With DFT-PBEsol, we obtain for orthorhombic CoMo₅Ti₂ in Pmmm (+2% axial strain in the [100] direction) a magnetic moment of 0.10 μ_B/atom.
With PBEsol+SOC, we obtain for cubic PtCo₇ in Fm-3m (under biaxial strain of +3% in the (001) plane) a magnetic moment of 1.49 μ_B/atom.
Calculations on cubic MnRb₂Cl₆ in Fm-3m (↑↑↓↓ spin order) with HSE06+SOC yield a magnetic moment of 0.00 μ_B/atom.
Calculations on tetragonal V₃Pb₄O₁₀ in I4/mmm with WC yield a magnetic moment of 0.17 μ_B/atom.
Calculations on hexagonal FeSe in P6₃/mmc with DFT-PBEsol (remark: not the ground state) yield a magnetic moment of 1.17 μ_B/atom.
With rMS-RPBEl, we obtain for tetragonal Pd₆FeHf in P4/mmm (under biaxial strain of -1.6% in the (001) plane) a magnetic moment of 0.55 μ_B/atom.
With hybrid DFT (HSE06), we obtain for monoclinic V₂MgP₂O₁₀ in C2/m a magnetic moment of 0.13 μ_B/atom.
In the lab, unstrained MnFe2Si (L2_1, Fm-3m) shows a saturation moment per atom of 0.583 μB. With hybrid DFT (HSE06), we obtain for MnFe2Si in Fm-3m (+3% biaxial strain in the (001) plane) a magnetic moment of 1.95 μ_B/atom.
With DFT (r2SCAN), we obtain for hexagonal Pd₆VNb in P-6m2 a magnetic moment of 0.24 μ_B/atom.
When CoPt (P4/mmm) at ambient pressure is measured, the saturation moment per atom is 1.2 μB (magnetization). Calculations on CoPt in R-3m (at 9 GPa) with SCAN yield a magnetic moment of 1.07 μ_B/atom.
In the lab, unstrained FePd3 (Cu3Au type, Pm-3m) shows a saturation moment per atom of 1 μB (approximate value). With DFT-PBEsol, we obtain for L12 FePd3 in Pm-3m (-2.4% uniaxial strain along [110], other dimensions held) a magnetic moment of 1.08 μ_B/atom.
With HSE12, we obtain for monoclinic Cu₃Ni₆Ru₄Co₂ in C2/m (-1.5% axial strain in the [010] direction) a magnetic moment of 0.88 μ_B/atom.
With DFT (LDA), we obtain for Hf3VNi4 in P4/mmm a magnetic moment of 0.00 μ_B/atom.
Calculations on CuGeF4 in C2/c (at 9 GPa) with hybrid DFT (HSE06) yield a magnetic moment of 0.17 μ_B/atom.
With DFT (LDA), we obtain for CsOsBr6 in R-3m a magnetic moment of 0.38 μ_B/atom.
Calculations on VGeO4 in Cmmm with hybrid DFT (HSE06) yield a magnetic moment of 0.17 μ_B/atom.